Simulation summary

tetragonal SnCuO2 [P4mm], nanosheet, layer count 2; rVV10 (remark: doubtful); work function 5.40 eV
tetragonal CsMn2P2 (101) [I4/mmm], 11.1-Å-thick slab; DFT-PBE; avg. NN distance r_NN 2.510 Å; distance between the top and bottom atomic planes of the slab 9.874 Å; shortest interatomic distance 2.214 Å
rhombohedral ordered Cd0.5Hg0.5S0.5Se0.5 [R3m], Cu_{Cd}, x_Cu = 25%; DFT-PBEsol; calculated energy gap between occupied and unoccupied states 0.000 eV
RuCoSi2, thin (100)-oriented layer, thickness ~9 Å, Pt replacing the outermost Ru atoms; DFT-r2SCAN; calculated bandgap 0.00 eV
monoclinic Pb3CdSe2Te2 [C2/m]; PET-OMAD-S (machine-learned potential); atomic volume 29.2 Å^3/atom
trigonal HfTi2N3 [P-3m1], neutral V_{Hf}, supercell of 24 atoms; r²SCAN+rVV10; density of states within about 0.4 eV of the Fermi energy 0.337 states/eV per atom
trigonal ordered GaTe0.5Se0.5 [P-3m1], nanosheet, layer count 2; r²SCAN+D3(BJ); cleaving energy 0.25 J m⁻²
tetragonal Ti4CN [I-4m2]; DFT-PBEsol; atomic volume 12.7 Å^3/atom
orthorhombic HfPtSi2 (100) [Pmn21], 4.1-Å-thick slab; AM05; work function 4.39 eV
rhombohedral GaAlO3 (0001) [R-3], 13.3-Å-thick slab; DFT (LDA); E_vac − E_CBM 3.32 eV
tetragonal Si3CGe2 [I-4m2]; DFT-PBEsol; a 3.657 Å; c-axis length 15.72 Å
cubic Cu2O [Pn-3m], neutral V_{Cu}, 24-atom supercell, O-rich conditions; PBE+D3(BJ) (remark: doubtful: it includes the strain energy of another functional's geometry); E_f -0.18 eV
orthorhombic NbW (010) [Cmme], 9.1-Å-thick slab; DFT-PBE; density of states within about 0.2 eV of the Fermi energy 0.931 states/eV per atom
hexagonal Na3Sb [P63/mmc]; HSE06@PBE; calculated bandgap 0.96 eV; vs expt.: band gap 1.1 eV (hexagonal, Na3As type, n-type)
monoclinic ordered MgS0.75Te0.25 [Pm], Bi_{Te} (site 2 of 2), 1/4 substitution; DFT-PBEsol (remark: doubtful); M_tot per cell 0.333 μB; largest local spin magnetic moment μ_spin 0.078 μB
GeSiO4 [P21], (001) surface, 21.1 Å film; PW91 (remark: doubtful: it includes the strain energy of another functional's geometry); γ_surf 1.47 J m⁻²
zinc-blende AlAs (110), 18.2-Å-thick slab; DFT-r2SCAN; E_vac − E_CBM 4.32 eV; vs expt.: AlAs (zincblende, F-43m): electron affinity 3.5 eV (298 K)
GaAl6BP8 [P-42m], neutral P vacancy (next to 3 Al and 1 Ga), 32-atom cell; DFT-PBE (remark: doubtful); M_tot per cell 0.465 μB; largest local spin magnetic moment μ_spin 0.089 μB
monoclinic Pd3Pt5Ge4Si4 [Cm]; WC (remark: doubtful: it includes the strain energy of another functional's geometry); formation energy -0.59 eV/atom
rhombohedral CaSnO3 [R-3]; r²SCAN+rVV10; formation energy -2.62 eV/atom
Al5GaP3As3 [P31m]; DFT-PBE; mass per unit volume 3.261 g/cm3; avg. NN distance r_NN 2.412 Å; a 6.864 Å; c-axis length 6.517 Å; average distance from Ga to its 4 nearest neighbors 2.436 Å; average distance from Al to its 4 nearest neighbors 2.432 Å
MoRu [P-6m2], (11-20) surface, 9.6 Å film; DFT-PBE; work function 4.32 eV
β-MoNi4 (001), 3.5-Å-thick slab; DFT (LDA); calculated bandgap 0.00 eV; vs expt.: bulk MoNi4 (I4/m): band gap 0 eV (metallic, no gap)
D022 TiAl3 (100), 5.8-Å-thick slab; DFT-PBE; density of states within about 0.2 eV of the Fermi energy 0.886 states/eV per atom
monoclinic Al2InNP2 [Pm]; DFT-PBEsol; enthalpy of mixing ΔH_mix from the Pm end members In3NP2 and Al3NP2 24.44 meV/atom
Ni4As3Bi [Imm2], (100) surface, 9.2 Å film; DFT-PBEsol; work function 4.71 eV
orthorhombic SrAu2Ge2 [Fmmm]; DFT-r2SCAN; a 6.415 Å; lattice parameter b 6.425 Å; c-axis length 10.40 Å; mass per unit volume 9.709 g/cm3; avg. NN distance r_NN 2.749 Å; average distance from Au to its 4 nearest neighbors 2.638 Å; vs expt.: SrAu2Ge2 (ThCr2Si2 type, I4/mmm): density 9.89 g/cm³ (X-ray density, X-ray diffraction)
Hf3Ta3BC5 [P1], O substituting for C (site 1 of 5), 1 in 15; DFT-r2SCAN; density of states within about 0.4 eV of the Fermi energy 0.241 states/eV per atom
Sn2Ge3Si7 [P3m1], Bi substituting for Sn (next to 4 Si), 1 in 6; DFT-r2SCAN; density of states within about 0.4 eV of the Fermi energy 0.178 states/eV per atom
NiCuAl4 [P3m1], Hg substituting for Al (next to 3 Ni), 1 in 16; DFT-r2SCAN; substitutional energy 1.32 eV
Co3NiFe8 [Pm-3m], In substituting for Fe, 1 in 16; DFT-r2SCAN (remark: doubtful: it includes the strain energy of another functional's geometry); substitutional energy 0.07 eV
L12 LaSn3 (111), 8.3-Å-thick slab; DFT-PBE; γ_surf 0.51 J m⁻²